{"compound": "orthorhombic GeSi2N4", "space_group": "Imma", "method": "GFN1-xTB (tight binding)", "computed largest eigenvalue gap in the neighborhood of the Fermi level [eV]": 1.287, "computed electronic gap between occupied and empty levels [eV]": 1.287}
{"compound": "trigonal ordered MoSe0.5Te1.5", "space_group": "P3m1", "method": "PBE+D3(BJ)", "computed largest eigenvalue gap in the neighborhood of the Fermi level [eV]": 0.450, "computed electronic gap between occupied and empty levels [eV]": 0.450}
{"compound": "orthorhombic SnCs2Br3I3", "space_group": "Fmm2", "system": "S_I defect (site 2 of 2), 16.7% S-doped", "method": "HSE", "computed largest eigenvalue gap in the neighborhood of the Fermi level [eV]": 2.002, "computed electronic gap between occupied and empty levels [eV]": 1.405, "net spin magnetic moment per cell [μ_B]": 1, "largest single-site spin moment (m_max) [μ_B]": 0.378, "experiment": "undoped SnCs2Br3I3 (cubic, Fm-3m): band gap = 1.43 eV"}
{"compound": "orthorhombic SnPbO2", "space_group": "Pmm2", "method": "r²SCAN+rVV10", "computed largest eigenvalue gap in the neighborhood of the Fermi level [eV]": 0.501, "computed electronic gap between occupied and empty levels [eV]": 0.501}
{"compound": "alpha-quartz germanium dioxide", "space_group": "P3221", "system": "v_Ge^{0} defect, 27-atom supercell", "method": "LDA", "computed largest eigenvalue gap in the neighborhood of the Fermi level [eV]": 1.673, "experiment": "undoped GeO2 (hexagonal, quartz type, P3121): band gap = 6.6 eV"}
{"compound": "trigonal AlBNP", "space_group": "P3m1", "system": "H_i^{0} defect, 36-atom supercell", "method": "PBE+D3(BJ)", "remark": "doubtful: the moment doesn't fit the electron count, so bands are partly filled on this k-mesh", "computed largest eigenvalue gap in the neighborhood of the Fermi level [eV]": 0.764, "computed electronic gap between occupied and empty levels [eV]": 0.000}
{"compound": "trigonal Bi3Te2Se", "space_group": "P3m1", "method": "PBE+D3", "computed largest eigenvalue gap in the neighborhood of the Fermi level [eV]": 0.214, "computed electronic gap between occupied and empty levels [eV]": 0.214}
{"compound": "gamma-copper(I) chloride", "system": "S_Cl defect, 1/16 substitution", "method": "GGA-PBE", "computed largest eigenvalue gap in the neighborhood of the Fermi level [eV]": 0.652, "computed electronic gap between occupied and empty levels [eV]": 0.000, "experiment": "undoped CuCl (F-43m): band gap = 3.5 eV (direct)"}
{"compound": "orthorhombic ordered Ga0.6Al0.4As0.8Sb0.2", "space_group": "Imm2", "method": "HSE06@PBE", "computed largest eigenvalue gap in the neighborhood of the Fermi level [eV]": 0.996, "computed electronic gap between occupied and empty levels [eV]": 0.996}
{"compound": "Cu2InGaO4", "space_group": "P-3m1", "method": "GGA-PBEsol", "computed largest eigenvalue gap in the neighborhood of the Fermi level [eV]": 0.459, "computed electronic gap between occupied and empty levels [eV]": 0.459}
{"compound": "trigonal Li2RbH3", "space_group": "P-3m1", "method": "GGA-PBE", "computed largest eigenvalue gap in the neighborhood of the Fermi level [eV]": 2.455, "computed electronic gap between occupied and empty levels [eV]": 2.455}
{"compound": "orthorhombic ordered Mg0.5Cd0.5SO4", "space_group": "Amm2", "system": "N_O defect (site 2 of 4), 12.5% N-doped", "method": "HSE06@PBE", "remark": "doubtful", "computed largest eigenvalue gap in the neighborhood of the Fermi level [eV]": 2.317}
{"compound": "wurtzite zinc telluride", "space_group": "P63mc", "method": "HSE", "computed largest eigenvalue gap in the neighborhood of the Fermi level [eV]": 2.406, "computed electronic gap between occupied and empty levels [eV]": 2.406, "experiment": "ZnTe (P63mc): band gap = 2.3 eV (nanostructure, micro-photoluminescence of single nanowires at room temperature)"}
{"compound": "Sc2InAlO6", "space_group": "R3", "system": "W substituting for In, 1 in 4", "method": "GGA-PBE", "computed largest eigenvalue gap in the neighborhood of the Fermi level [eV]": 2.714, "computed electronic gap between occupied and empty levels [eV]": 0.964}
{"compound": "cubic indium germanate", "system": "v_O^{0} defect (4-fold site), 44-atom supercell", "method": "LDA", "remark": "doubtful", "computed largest eigenvalue gap in the neighborhood of the Fermi level [eV]": 1.495, "experiment": "undoped In2Ge2O7 (C2/m): band gap = 4.43 eV"}
{"compound": "triclinic SiCO4", "space_group": "P1", "system": "Ge_C defect (site 1 of 2), 1/4 substitution", "method": "HSE06@PBE", "computed largest eigenvalue gap in the neighborhood of the Fermi level [eV]": 7.205, "computed electronic gap between occupied and empty levels [eV]": 7.205}
{"compound": "trigonal Sr2H3I", "space_group": "P-3m1", "method": "PBE0", "computed largest eigenvalue gap in the neighborhood of the Fermi level [eV]": 3.692, "computed electronic gap between occupied and empty levels [eV]": 3.692}
{"compound": "orthorhombic SrTiO3 (strontium titanate)", "space_group": "Amm2", "method": "r²SCAN", "computed largest eigenvalue gap in the neighborhood of the Fermi level [eV]": 2.466, "computed electronic gap between occupied and empty levels [eV]": 2.466, "experiment": "SrTiO3 (perovskite): band gap = 3.2 eV (n-type anode, band-gap light photon energy)"}
{"compound": "CsRbZrCl6", "space_group": "F-43m", "system": "neutral Cs vacancy, 36-atom cell", "method": "GGA-PBE", "computed largest eigenvalue gap in the neighborhood of the Fermi level [eV]": 3.656, "computed electronic gap between occupied and empty levels [eV]": 0.000}
{"compound": "trigonal ordered Ge1.5Si1.5N4", "space_group": "P31c", "system": "H_i^{0} defect, 28-atom supercell", "method": "HSE03", "computed largest eigenvalue gap in the neighborhood of the Fermi level [eV]": 4.090, "computed electronic gap between occupied and empty levels [eV]": 0.000}
{"compound": "triclinic Ge5Si9", "space_group": "P1", "method": "HSE", "computed largest eigenvalue gap in the neighborhood of the Fermi level [eV]": 1.135, "computed electronic gap between occupied and empty levels [eV]": 1.135}
{"compound": "trigonal HfSSe", "space_group": "P-3m1", "system": "P_S defect, 1/8 substitution", "method": "HSE", "computed largest eigenvalue gap in the neighborhood of the Fermi level [eV]": 1.046, "computed electronic gap between occupied and empty levels [eV]": 0.000}
{"compound": "rhombohedral InZnScO4", "space_group": "R3m", "system": "Ga_Zn defect, 1/4 substitution", "method": "GGA-PBEsol", "computed largest eigenvalue gap in the neighborhood of the Fermi level [eV]": 1.757, "computed electronic gap between occupied and empty levels [eV]": 0.000}
{"compound": "Cs2SnI6", "space_group": "Fm-3m", "system": "Ta substituting for Sn, 1 in 4", "method": "r²SCAN", "computed largest eigenvalue gap in the neighborhood of the Fermi level [eV]": 0.552, "computed electronic gap between occupied and empty levels [eV]": 0.000}
{"compound": "orthorhombic Al3Ga3P4As2", "space_group": "Pmm2", "system": "As_Al^{0} defect (site 1 of 3), 24-atom supercell", "method": "PBE+D3(BJ)", "computed largest eigenvalue gap in the neighborhood of the Fermi level [eV]": 0.253, "computed electronic gap between occupied and empty levels [eV]": 0.000}
{"compound": "wurtzite germanium carbide", "method": "GGA-PBE", "computed largest eigenvalue gap in the neighborhood of the Fermi level [eV]": 2.350, "computed electronic gap between occupied and empty levels [eV]": 2.350}
{"compound": "rhombohedral ordered In0.5GaAl0.5O3", "space_group": "R3", "system": "Cd_In defect, 1/4 substitution", "method": "GGA-PBE", "computed largest eigenvalue gap in the neighborhood of the Fermi level [eV]": 2.164, "computed electronic gap between occupied and empty levels [eV]": 0.000}
{"compound": "orthorhombic ordered Ga0.25Al0.75N", "space_group": "Pmn21", "system": "Al_Ga^{0} defect, 32-atom supercell", "method": "PBE+D3(BJ)", "computed largest eigenvalue gap in the neighborhood of the Fermi level [eV]": 3.602, "computed electronic gap between occupied and empty levels [eV]": 3.602, "experiment": "Ga0.25Al0.75N (alloy, P63mc): band gap = 5.2 eV (film, doped, 295 K, photoluminescence)"}
{"compound": "tetragonal ordered Zr0.5Ti0.5O2", "space_group": "I-4m2", "system": "Sb_Ti defect, 1/5 substitution", "method": "GGA-PBEsol", "computed largest eigenvalue gap in the neighborhood of the Fermi level [eV]": 2.222, "computed electronic gap between occupied and empty levels [eV]": 0.114, "experiment": "undoped Zr0.5Ti0.5O2 (alloy, Pbcn): band gap = 3.65 eV (diffuse reflectance at room temperature)"}
{"compound": "Rb3Cr2Cl9", "space_group": "P63/mmc", "method": "r²SCAN", "computed largest eigenvalue gap in the neighborhood of the Fermi level [eV]": 2.422, "computed electronic gap between occupied and empty levels [eV]": 2.422}
{"compound": "rhombohedral BiFeO3", "space_group": "R3c", "system": "neutral Bi-on-Fe antisite, 30-atom cell", "method": "HSE", "computed largest eigenvalue gap in the neighborhood of the Fermi level [eV]": 2.079, "computed electronic gap between occupied and empty levels [eV]": 2.079, "net spin magnetic moment per cell [μ_B]": 5, "largest single-site spin moment (m_max) [μ_B]": 4.131}
{"compound": "monoclinic ordered In0.5Ga0.5AlO3", "space_group": "Cm", "system": "v_O^{0} defect (next to 2 Al and 1 Ga), 30-atom supercell", "method": "PBE+D3(BJ)", "computed largest eigenvalue gap in the neighborhood of the Fermi level [eV]": 2.026, "computed electronic gap between occupied and empty levels [eV]": 2.026}